Computed values

MnRhPtGa in #216, at the lattice parameters of MnRhPtAl; AM05; theoretical E_g 0.00 eV
BaSr2Pb3Se6 in #12; GLLB-SC; theoretical E_g 2.84 eV
RbKZn2Sb2 in #164; M06-SX; theoretical E_g 1.18 eV
MnSnTaS6 in P3m1; PBEsol+DMFT; theoretical E_g 0.00 eV
HfGaAl2 in #139; AM05; theoretical E_g 0.00 eV
YHBrI in #186; r2SCAN+rVV10; theoretical E_g 3.48 eV
Cs2Rb2OBr2 in #139; optB88-vdW; theoretical E_g 0.72 eV
BiSbSeTe2 in #10, uniaxially strained by +0.75% along [010]; HSE12; theoretical E_g 0.61 eV
Cs2AgRhF6 in #225; PBE0; theoretical E_g 4.33 eV
Ag2SiSe3 in #36; PBEsol; theoretical E_g 0.40 eV
Ta2Pd3 in #69; rev-vdW-DF2; theoretical E_g 0.00 eV
Ag2Ga2STe3 in #5, 1.5 GPa; HSE06; theoretical E_g 1.47 eV
scheelite-type barium molybdate(VI); mTASK; theoretical E_g 5.27 eV [experiment: band gap = 4.43 eV (Urbach fit of absorption edge)]
Mg2Zn2S3Te in #160; M05; theoretical E_g 2.20 eV
RbCd4P2As in R-3m; HSEsol+SOC; theoretical E_g 0.35 eV
TaVCrRu in #99; r2SCAN; theoretical E_g 0.00 eV
MgZrIrMn in #216; rMGGAC; theoretical E_g 0.00 eV
MgZrN2 in Pnma; r2SCAN; theoretical E_g 1.79 eV
K2TeO4 in I4/mmm; PBEsol (remark: doubtful: two programs disagree under PBEsol); theoretical E_g 1.20 eV
germanium(IV) oxide (GeO2) in #33, uniaxially strained by -0.5% along [100]; HSE06; theoretical E_g 5.68 eV [experiment: unstrained GeO2 (amorphous): optical gap = 5.63 eV]
rhombohedral C3S in #160, biaxially strained by -3.6% in the (10-10) plane; PBEsol; theoretical E_g 3.17 eV
CaCoOS in #36; HSE06; theoretical E_g 3.24 eV
SrCu2SiS4 in #121, biaxially strained by +2.4% in the (001) plane; r2SCAN+D3(BJ)-ATM; theoretical E_g 1.36 eV [experiment: unstrained SrCu2SiS4 (trigonal): band gap = 3.04 eV]
In3GaS4Te2 in #8; HSE06; theoretical E_g 2.51 eV